Simulation summary

With r²SCAN, we obtain for Ba2CuPdO4 [P21/m] a cell volume per atom of 17 A^3/atom.

Calculations on GdBO3 [Pnma, no. 62] with GGA-PBE yield a cell volume per atom of 11 A^3/atom. Experiment gives GdBO3 (P63/mmc) a volume of 12.60 Å³/atom (diffraction).

With r²SCAN, we obtain for WMnAg2O6 [Fm-3m, no. 225] a cell volume per atom of 11 A^3/atom.

Calculations on Cs2CdPtCl6 [I4/mmm] with r²SCAN yield a cell volume per atom of 30 A^3/atom.